In experiments on CdSe (P63mc), the density is 5.66 g/cm³. When cadmium selenide (space group Fm-3m) is calculated with DFT (PBEsol), the density is 7.159 g/cm³, the mean nearest-neighbour (NN) spacing is 2.810 Å, the cell parameter a is 5.621 Å and the mean bond length between the Cd site and its 6 nearest neighbours is 2.810 Å. When 1T-titanium diselenide (under biaxial strain of +1.5% in the (0001) plane) is calculated with DFT-LDA, the average DOS within approximately ±0.2 eV of the Fermi level is 0.321 states/eV per atom, the average band velocity magnitude at E_F is 3.907 10⁵ m/s, the total energy per atom referenced to zero strain is 3.915 meV atom⁻¹ and the mean biaxial stress (tension positive) is 2.129 GPa. We ran DFT (PBEsol) on Pd3Au3Ge2 (space group R-3m) (at 4 gigapascals) and found that its average DOS within approximately ±0.2 eV of the Fermi level is 0.400 states/eV per atom. We ran RPBE on ordered In0.4Al0.6P0.6As0.4 (space group R3m) (under biaxial strain of +2.4% in the (0001) plane, other dimensions fixed) and found that its conduction-band effective mass is 0.08 m₀. We ran PBE+D3(BJ) on ordered W0.5Mo0.5Se1.5Te0.5 (space group P3m1) (ε_[1-100] = -2.25%, uniaxial) and found that its cell parameter a is 3.281 Å, its lattice constant c is 13.03 Å, its density is 8.692 g/cm³, its mean nearest-neighbour (NN) spacing is 2.551 Å, its min. W–1NN distance is 2.522 Å and its longest W–neighbour distance in the first coordination sphere is 2.713 Å. Measurements on MgTa2O6 (P42/mnm) find a = 4.719, c = 9.213 Å (polycrystal, X-ray diffraction). We ran DFT (PBEsol) on magnesium tantalate (space group P42/mnm) and found that its cell parameter a is 4.727 Å, its lattice constant c is 9.178 Å, its density is 7.808 g/cm³ and its mean nearest-neighbour (NN) spacing is 1.990 Å. We ran DFT (PBEsol) on K2AgInF6 (space group Fm-3m) and found that its minimum optical phonon frequency ω_min at the Γ point (imaginary modes negative) is -97.77 cm^-1. When Sb2POI (space group P4/nmm) is calculated with DFT-LDA, the volume per atom is 25 Å^3/atom. As measured, unstrained SnPbO3 (Fd-3m) has a band gap of 2.8 eV (powder, UV-vis diffuse reflectance). We ran GW (G0W0 from PBEsol) on SnPbO3 (space group Amm2) (in the unit cell of SnGeO3) and found that its calculated electronic band gap is 3.3 eV. We ran PET-OMat-S (machine-learned potential) on NiCu (space group Cmmm) and found that its volume per atom is 11 Å^3/atom. In the lab, SiO2 (P41212) at ambient pressure shows a volume of 14.11 Å³/atom (10 K, diffraction). We ran PET-OMat-S (machine-learned potential) on silica (space group P41212) (at 4 gigapascals) and found that its volume per atom is 13 Å^3/atom. We ran PET-OMat-S (machine-learned potential) on PdNi2Si6 (space group I4/mmm) (at 4.5 gigapascals) and found that its volume per atom is 14 Å^3/atom.